Computed values

Ti3W2 [#166] was studied in SOGGA11, where its average volume per atom equals 17 Å^3/atom.
PdIn2F5 [#123] was studied in SevenNet-l3i5 (machine-learned potential), where its average volume per atom equals 19 Å^3/atom.
Measurements on VO2 (P21/c) find a volume of 9.79 Å³/atom (diffraction). Within PBEsol, VO2 [#225] is found to have an average volume per atom of 9 Å^3/atom.
Measurements on unstrained BaPtGe (P213) find a volume of 25.59 Å³/atom (diffraction). BaPtGe [#198] (ε_biax = -1% in the (001) plane) was studied in PBEsol, where its average volume per atom equals 25 Å^3/atom.